Computed values

Calculations on orthorhombic SiS2 with AM05 (remark: it relaxed far from the starting structure) yield a lattice constant a of 9.401 Å, a unit-cell edge length b of 16.843 Å and a unit cell dimension c of 5.549 Å. As measured, it has a = 5.564 Å (structure determination, on the paper's own axes).

With revPBE+D3, we obtain for SbAs (space group R3m) a lattice constant a of 4.030 Å and a unit cell dimension c of 10.308 Å. Experimentally, SbAs (R3m) has a = 4.066, c = 10.889 Å (single crystal, 295 K, single-crystal X-ray diffraction).

Calculations on σ-AlTa2 (space group P42/mnm) with HSE yield a lattice constant a of 9.910 Å and a unit cell dimension c of 5.153 Å. In experiments on it, a = 9.828, c = 5.232 Å (Nb2Al type).

With PBE+D3, we obtain for α-Fe2O3 (space group R-3c) a lattice constant a of 4.983 Å and a unit cell dimension c of 13.782 Å. As measured, Fe2O3 (R-3c) has a = 5.036, c = 13.749 Å (hematite (alpha, corundum structure)).